compound, space group, system, theory, remark, result, observed
orthorhombic Eu₅Pb₂P₆, No. 55, -, PBE+U, -, total magnetic moment per atom 2.7 Bohr magnetons per atom, -
orthorhombic Ag₉Li, No. 47, -, PET-MAD-S 1.6 (machine-learned potential), -, cell volume per atom 17 Å³ per atom, -
HfSiO4, I41/amd, -, GAM, doubtful, electron band mass 3.59 m_0, -
orthorhombic Rh₇Ge, No. 25, cell parameters taken from Co₇Ge, PBEsol, -, density of electronic states g(E) within roughly 0.2 eV on either side of the Fermi level 0.844 states/eV per atom, -
rhombohedral Sr₂SBr₂, No. 166, -, rev-vdW-DF2, -, electron band mass 0.75 m_0, -
tetragonal niobium nitride, No. 109, -, PBEsol, -, theoretical E_gap 0.2 eV, "NbN (phase not stated): band gap 0 eV (a metal, no gap)"
monoclinic Ba₂Au₆MgTl₅, No. 6, -, PBEsol, -, density of electronic states g(E) within roughly 0.4 eV on either side of the Fermi level 0.414 states/eV per atom, -
HgTe, P-3m1, -, rev-vdW-DF2, doubtful, lattice parameter c 7.305 Å, -
C6H2Br2N2O, P212121, at 1 GPa, r2SCAN+rVV10, -, electron band mass 3.75 m_0, -
TlYbSe2, P63/mmc, on the lattice of CsYbSe2, mTASK, 4f levels left out, theoretical E_gap 2.5 eV, -
triclinic silver dimolybdate, -, "ε_biax = +2% in the (100) plane, all other strains zero", GW (G0W0 from r2SCAN), -, theoretical direct band gap 3.871 eV, unstrained Ag2Mo2O7 (P-1): smallest direct gap 2.71 eV (diffuse reflectance)
CsRbCdNiF6, F-43m, spins ferromagnetic, MS0, -, largest atomic spin magnetic moment 1.780 μ_B, -